Computed values

[hybrid DFT (HSE06)] tetragonal Ge2NbSc2Ta (P-4m2, no. 115): mean atomic volume = 18.9 Å^3/atom
[hybrid DFT (HSE06)] monoclinic Ag2AuMg3Pd6 (C2/m, no. 12), ε_biax = +1.6% in the (001) plane, all other strains zero: calculated band gap E_g = 0.00 eV
[DFT (r2SCAN)] Hf2Mo2C3 (I4/mmm): electron-phonon resistivity at 300 K = 37.9 μΩ·cm
[hybrid DFT (HSE06)] orthorhombic ordered TiTa0.5Nb1.5 (Cmmm, no. 65), same cell size and shape as Ti2TaMo3 (remark: without LO-TO splitting): ω_max(Γ) = 246 cm^-1
[DD-RSH-CAM] trigonal Ca2Se3Sr (P-3m1, no. 164): calculated minimum vertical band gap = 4.399 eV
[WC] La2PtAl3 (R-3m), at 1 GPa: mean density of states in a window of roughly ±0.2 eV centred on E_F = 0.548 states/eV per atom
[hybrid DFT (HSE06)] Ti3Mn (Immm) (remark: without LO-TO splitting): ω_max(Γ) = 299 cm^-1
[MACE-MPA-0 (machine-learned potential)] tetragonal BeGeOs (I4mm, no. 107): Hill shear modulus = 136.2 GPa, E_Hill = 347.0 GPa, C11 = 411.0 GPa, C12 = 169.1 GPa, C13 = 159.2 GPa, C33 = 508.6 GPa
[r²SCAN+D3(BJ)] tetragonal Mg2N4SiSn (I-42m, no. 121): ε_s = 8.8
[PET-OMat-S (machine-learned potential)] monoclinic Cd5Se2Te4Zn (Cm, no. 8): mean atomic volume = 32.9 Å^3/atom
[DFT (PBEsol)] tetragonal Ga2InN4Y (I-4, no. 82), ε_biax = -3.6% in the (001) plane, all other strains zero: lowest zone-center optical phonon frequency (negative if imaginary) = 136.5 cm^-1, direction-averaged optical dielectric constant = 6.727, static refractive index n(0) averaged over directions = 2.594, double refraction (n_e − n_o) = -0.034
[SCAN] SrCr2C2 (I4/mmm): mean density of states in a window of roughly ±0.2 eV centred on E_F = 0.477 states/eV per atom, electron spin polarization in an energy window around E_F = 24.43 %, largest single-site spin moment (m_max) = 1.946 Bohr magnetons
[DD-r²SCANH] 2H-Se2W, under 4.5 GPa: calculated band gap E_g = 1.15 eV; vs measured: Se2W (P63/mmc): band gap 1.2 eV (n-type)
[hybrid DFT (HSE06)] monoclinic CoCuTa10 (C2/m, no. 12): mean density of states in a window of roughly ±0.4 eV centred on E_F = 0.535 states/eV per atom, electron spin polarization in an energy window around E_F = 1.57 %, largest single-site spin moment (m_max) = 1.824 Bohr magnetons, energy relative to the composition-weighted average of Ta5Cu and Ta5Co in their Cmmm forms = -5.527 meV/atom
[hybrid DFT (HSE06)] orthorhombic ordered Ga0.5Al0.5N (Pmn21, no. 31): calculated minimum vertical band gap = 4.291 eV
[MS-B86bl] cubic Ir3W (Pm-3m, no. 221): mean atomic volume = 14.3 Å^3/atom; vs measured: Ir3W (P63/mmc): volume 14.35 Å³/atom (diffraction)
[DFT (r2SCAN)] MnFe2Si (Fm-3m), -0.8% biaxial strain in the (110) plane: calculated band gap E_g = 0.00 eV
[hybrid DFT (HSE06)] tetragonal HfInZr (I4mm, no. 107): formation energy from the elements = -0.24 eV atom⁻¹
[r²SCAN+rVV10] Hf2RhPt3 (P4mm) (remark: doubtful: it includes the strain energy of another functional's geometry): formation energy from the elements = -0.98 eV atom⁻¹
[OFR2] trigonal CoNiP4W2 (P-3m1, no. 164): formation energy from the elements = -0.52 eV atom⁻¹
[hybrid DFT (HSE06)] monoclinic AgCu2Zn (Pm, no. 6) (remark: doubtful): ⟨v_F⟩ = 11.77 10⁵ m/s
[r²SCAN-L] trigonal HgI6RhTl (P312, no. 149): conduction-band effective mass = 0.59 m_0
[BEEF-vdW] monoclinic LiSe8 (C2/m, no. 12): mean atomic volume = 27.7 Å^3/atom
[DFT (r2SCAN)] monoclinic AlRu (Pm, no. 6): average distance from the Ru site to its 12 nearest neighbors = 2.727 Å